Computed values

At the sX-LDA level, CuF3 [P6322] (-3% biaxial strain in the (10-10) plane, other dimensions held) shows a computed VBM–CBM gap of 0.53 eV.
According to MACE-MPA-0 (machine-learned potential), AlCo3Mn2 [Cmmm] (under biaxial strain of +2.25% in the (100) plane) has a strain energy Es of 11.75 meV per atom and a mean in-plane stress (negative in compression) of 6.776 GPa.
According to r2SCAN, Cu2P2Zr [P-3m1] has a formation energy from the elements of -0.78 eV/atom.
According to HSE06+BSE, alpha-F2Kr [I4/mmm] (under 6 GPa pressure) has an Eb^exc of the direct-exciton ground state of 3.727 eV and an EX (lowest bright state) of 2.660 eV.
At the PBEsol level, chalcopyrite MgP2Si (+3% uniaxial strain parallel to [100]) shows a frequency of the lowest Γ-point optical mode (negative values denote imaginary frequencies) of 116.3 cm⁻¹, an orientation-averaged phonon thermal conductivity at 300 K of 15.61 W/m-K, a lattice thermal conductivity κ⊥ (normal to c) at 300 K of 16.76 W/m-K, a lattice thermal conductivity in the c direction at 300 K of 13.31 W/m-K and a directionally averaged lattice thermal conductivity at 300 K without isotope scattering of 15.89 W/m-K.
At the HSE06 level, BeNb3Ta2 [R-3m] (remark: without LO-TO splitting) shows a highest optical phonon frequency at Γ of 604 cm⁻¹.
In the lab, Co2SnTi (Fm-3m) shows an ordered moment of 1.03 μB (for Co, Moment per Co). At the MS2 level, Heusler Co2SnTi shows an electronic DOS in a window of about ±0.2 eV centered on the Fermi energy of 0.231 states/eV per atom, an average vF of 4.503 10⁵ m/s, a spin polarisation near the Fermi level of 99.88 % and a maximum spin magnetic moment on a single atom of 1.123 Bohr magnetons.
According to vdW-DF, Cu7Si [Fm-3m] (remark: doubtful: the k-mesh, or the interpolation on it, may be too coarse) has an electronic DOS in a window of about ±0.2 eV centered on the Fermi energy of 0.263 states/eV per atom.
At the TM level, Ru3W [Pm-3m] shows an electronic DOS in a window of about ±0.2 eV centered on the Fermi energy of 0.882 states/eV per atom and an average vF of 4.904 10⁵ m/s.
According to MACE-MPA-0+D3(BJ) (machine-learned potential), Cl3Cs [R-3m] (remark: without LO-TO splitting) has a highest optical phonon frequency at Γ of 265 cm⁻¹.
At the r2SCAN level, Zr2Si3C5 [Imm2] shows an electronic DOS in a window of about ±0.2 eV centered on the Fermi energy of 0.112 states/eV per atom, a Voigt–Reuss–Hill shear modulus of 86.24 GPa, a modulus of elasticity (Hill average) of 216.5 GPa, a VRH Poisson's ratio of 0.255, an isotropic aggregate VP of 7.520 km/s and a shear sound speed (polycrystalline) of 4.312 km/s.
According to AM05, Ba2AlTaO6 [Fm-3m] has a mean high-frequency relative permittivity of 4.688, a n∞ (orientational average) of 2.165 and a refractive index difference ne − no of 0.000.
According to PET-OMAD-S (machine-learned potential), Ge2SSe [R-3m] has a frequency of the lowest Γ-point optical mode (negative values denote imaginary frequencies) of -86.09 cm⁻¹.
According to LDA, Ge2MoSi2Ti [C2] has a computed VBM–CBM gap of 0.00 eV.
At the GFN1-xTB (tight binding) level, PdPt8 [I4/mmm] (remark: without LO-TO splitting) shows a highest optical phonon frequency at Γ of 145 cm⁻¹.
According to PBEsol, AgGaGeSe4 [I-4] (+2.4% strain along the [100] axis, no transverse cell relaxation) has a frequency of the lowest Γ-point optical mode (negative values denote imaginary frequencies) of 49.37 cm⁻¹.